Task: estimate the rVV10 result for tetradymite-type Sb2SeTe2 [R-3m].
Answer: volume 32 Å³/atom
As measured, Sb2SeTe2 (R-3m) has a volume of 30.32 Å³/atom (302 K, diffraction).

Task: estimate the PBE+D3 result for a nanosheet of In2Te3 (in the Sb2Te3 lattice).
Answer: electron affinity 4.0 eV

Task: estimate the PET-OMat-S (machine-learned potential) result for B2CoNi3 [Fmm2] (remark: without LO-TO splitting).
Answer: highest zone-center phonon frequency 492 cm-1

Task: estimate the LDA result for delafossite CuInO2 [R-3m].
Answer: calculated band gap 0.4 eV

Q: What does EAM (force field) give for Fe7Pd6Pt [P4/mmm]?
A: The lowest optical phonon at the zone centre (negative if imaginary) is 34.18 cm⁻¹.

Q: What does r2SCAN+D4 give for Ga3InSSe3 [P3m1] ((0001) plane strained biaxially by +2.25%)?
A: The mean electron effective mass is 0.12 m_e.

Task: estimate the GGA-PBE result for Ba2ZrTiO6 [P4mm] (+3% biaxial strain in the (110) plane, other dimensions held).
Answer: mean in-plane stress, positive in tension 7.395 GPa

Q: What does GGA-PBEsol give for LaP2Ru2 [I4/mmm] (in the LaNi2P2 lattice)?
A: The density of states within about 0.2 eV of the Fermi level is 0.449 states/eV per atom, the Drude plasma energy (mean over directions) is 4.220 eV, the Drude plasma energy (in the basal plane) is 3.620 eV, the Drude plasma energy (along c) is 5.218 eV, the resistivity times mean free path, ρλ (mean over directions) is 14.24 10⁻¹⁶ Ω m² and the resistivity times mean free path, ρλ (in the basal plane) is 17.47 10⁻¹⁶ Ω m².

Q: What does HSE give for WS3 [P-421m]?
A: The calculated band gap is 1.4 eV.

Task: estimate the GGA-PBE result for Ge2Si [P3m1] (remark: doubtful: the k-points may have missed a band edge, or a crossing of bands).
Answer: mean electron effective mass 0.28 m_e

Task: estimate the RPBE result for fluorite-type Al2Pt ((001) plane strained biaxially by +2%).
Answer: density of states within about 0.2 eV of the Fermi level 0.409 states/eV per atom, mean Fermi velocity 9.695 10⁵ m/s, energy relative to the unstrained cell 6.554 meV/atom and mean in-plane stress, positive in tension 2.884 GPa

Task: estimate the GGA-PBEsol result for MnPtNi2 [Pmmm] (remark: not the ground state).
Answer: formation energy -0.1 eV/atom